First-principles data

With PBE+D3(BJ), we obtain for a neutral missing oxygen atom (site 4 of 4) in ordered Si0.25Ge0.75O2 (C2) (24-atom cell, from the pure elements) a formation enthalpy of 3.75 eV. Calculations on Li3Sb (Fm-3m) with HSE06@PBE yield a calculated E_gap of 1.21 eV. In experiments on Li3Sb (Fm-3m), the band gap is 1.25 eV (β). With DFT (PBEsol), we obtain for a (1 0 0) slab of InGa2As3 (Imm2) (6.1 Å film) (remark: doubtful: it includes the strain energy of another functional's geometry) a specific surface energy of 0.66 J m-2. With DFT (PBE), we obtain for GeSi3C3Sn (P3m1) a volume per atom of 14.3 Å³ per atom. Calculations on a neutral Zn vacancy (site 2 of 2) in 4H-ZnS (P63mc) (32-atom cell) with DFT (LDA) (remark: doubtful: the moment doesn't fit the electron count, so bands are partly filled on this k-mesh) yield a calculated largest gap near EF of 2.276 eV and a calculated highest occupied to lowest unoccupied eigenvalue gap of 0.000 eV. When undoped ZnS (4H, P63mc) is measured, the band gap is 3.85 eV. Calculations on a (10-10) slab of SnPb2Si3Ge6 (P31m) (18.7 Å film) with MACE-MPA-0+D3(BJ) (machine-learned potential) yield a specific surface energy of 0.68 J m-2. With DFT (PBEsol), we obtain for AgCrS2 (R3m) a volume per atom of 17.4 Å³ per atom. When it is measured, the volume is 18.11 Å³/atom (diffraction). With DFT (PBE), we obtain for CoNi3Si8 (Pm-3m) a N(E) within ~0.4 eV of EF of 0.194 states/eV per atom. Calculations on the (110) surface of In2TeSe (P4/mmm) (15.3 Å film) with DFT (PBE) yield a N(E) within ~0.2 eV of EF of 0.522 states/eV per atom. Calculations on PdAu3 (I4/mmm) with DFT (PBEsol) yield a N(E) within ~0.2 eV of EF of 0.326 states/eV per atom and a mean carrier speed at the Fermi energy of 9.147 10⁵ m/s. With DFT (PBE), we obtain for a substitutional silicon impurity at the gallium site (site 3 of 3) in Ga3AlAs2Bi2 (Pm) (16.7% Si) a unit-cell edge length a of 7.487 Å, a lattice parameter b of 4.330 Å, a cell length c of 7.450 Å, an average of the 4 shortest interatomic distances from the doping site of 2.629 Å and a volumetric strain based on volume per atom of 0.325 %. Calculations on Cd substituting for Ga in β-GaSe (P63/mmc) (1 in 16) with r²SCAN+D3(BJ) (remark: doubtful: the moment doesn't fit the electron count, so bands are partly filled on this k-mesh) yield a total magnetization of the cell of 0.557 μB and a maximum site-projected spin moment of 0.041 μB. Calculations on spinel MgIn2O4 (Fd-3m) with MACE-MPA-0+D3(BJ) (machine-learned potential) yield a volume per atom of 12.9 Å³ per atom. Calculations on neutral interstitial phosphorus in GaAlPAs (R3m) (28-atom cell) with DFT (r2SCAN) yield a total magnetization of the cell of 1 μB and a maximum site-projected spin moment of 0.214 μB. With DFT (PBEsol), we obtain for neutral interstitial copper in chalcopyrite CuGaS2 (I-42d) (32-atom cell) a calculated highest occupied to lowest unoccupied eigenvalue gap of 0.000 eV. With DFT (PBEsol), we obtain for the (111) surface of fluorite-type CoSi2 (Fm-3m) (9.2 Å film) a specific surface energy of 1.78 J m-2. With DFT (PBE), we obtain for the (001) surface of BaCO3 (Pnma) (17.7 Å film) a conduction band minimum below the vacuum level of 0.81 eV. Calculations on a substitutional arsenic impurity at the selenium site in ZrTiS3Se (P3m1) (1 in 4) with r²SCAN+D3(BJ) yield a N(E) within ~0.4 eV of EF of 0.244 states/eV per atom. Calculations on a freestanding sheet of ordered PtS0.5Se1.5 (Pm) (2 layers) with r²SCAN+D3(BJ) yield a mean nearest-neighbor separation of 2.453 Å, a vertical height h between the lowest and highest atoms of 8.081 Å and an average interlayer spacing of 5.371 Å. Calculations on a freestanding sheet of In3Al2GaSe6 with PBE+rVV10L (remark: doubtful) yield a conduction band minimum below the vacuum level of 3.94 eV. With r²SCAN+D3(BJ)-ATM, we obtain for TiNbW2S4Se4 (P-6m2) a N(E) within ~0.4 eV of EF of 0.419 states/eV per atom. Calculations on a neutral missing zinc atom (site 2 of 2) in MgZn2O3 (C2/m) (24-atom cell) with WC yield a total magnetization of the cell of 1.982 μB and a maximum site-projected spin moment of 0.203 μB. With HSE06@PBE, we obtain for a (0 0 1) slab of tetragonal GeO2 (7.3 Å film) a conduction band minimum below the vacuum level of 6.48 eV. With DFT (r2SCAN), we obtain for a (110) thin film of Al (about 7 Å thick, with In for the outermost Al) a N(E) within ~0.2 eV of EF of 0.480 states/eV per atom.